First-principles data

* Ta2Ga2O2BrCl7 in P1: r²SCAN+rVV10 lattice constant a 6.500 Å, lattice constant b 7.711 Å, lattice constant c 8.079 Å, density 4.405 g/cm³, mean distance to the nearest neighbour 2.320 Å
* C26H12S8 in P-1: rVV10 lattice constant a 5.987 Å, lattice constant b 13.45 Å, lattice constant c 15.23 Å, density 1.670 g/cm³, mean distance to the nearest neighbour 1.293 Å; vs experimental value: a = 6.033, b = 13.627, c = 15.26 Å (single crystal, 113 K, single-crystal X-ray diffraction, on the paper's own axes)
* NdRh6Ge4 in P-6m2: r²SCAN lattice constant a 7.164 Å, lattice constant c 3.864 Å, density 10.18 g/cm³, mean distance to the nearest neighbour 2.537 Å, shortest distance from Ge to its first shell of neighbours 2.477 Å, longest distance from Ge to its first shell of neighbours 2.550 Å; vs experimental value: a = 7.144 Å (single crystal, single-crystal X-ray diffraction)
* antiperovskite FeCo3N: GGA-PBEsol lattice constant a 3.685 Å, density 8.184 g/cm³, mean distance to the nearest neighbour 1.995 Å, shortest distance from N to its first shell of neighbours 1.843 Å, longest distance from N to its first shell of neighbours 1.843 Å
* ZrFe6P4 in P-6m2: r²SCAN lattice constant a 6.419 Å, lattice constant c 3.468 Å, density 7.381 g/cm³, mean distance to the nearest neighbour 2.253 Å
* zinc-blende SiSn, biaxial ε∥ = -0.75%, (111) plane: r²SCAN lattice constant a 5.991 Å, density 4.534 g/cm³, mean distance to the nearest neighbour 2.592 Å, shortest distance from Si to its first shell of neighbours 2.592 Å, longest distance from Si to its first shell of neighbours 2.602 Å, strain normal to the (111) plane 0.325 %
* WMo in Cmm2: r²SCAN lattice constant a 3.162 Å, lattice constant b 4.480 Å, lattice constant c 17.89 Å, density 14.66 g/cm³, mean distance to the nearest neighbour 2.737 Å
* Mn5ZnGa4 in P4/mmm, +0.8% biaxial strain in the (001) plane: GGA-PBEsol lattice constant a 2.699 Å, lattice constant c 17.58 Å, density 8.024 g/cm³, mean distance to the nearest neighbour 2.592 Å, shortest distance from Zn to its first shell of neighbours 2.599 Å, longest distance from Zn to its first shell of neighbours 2.699 Å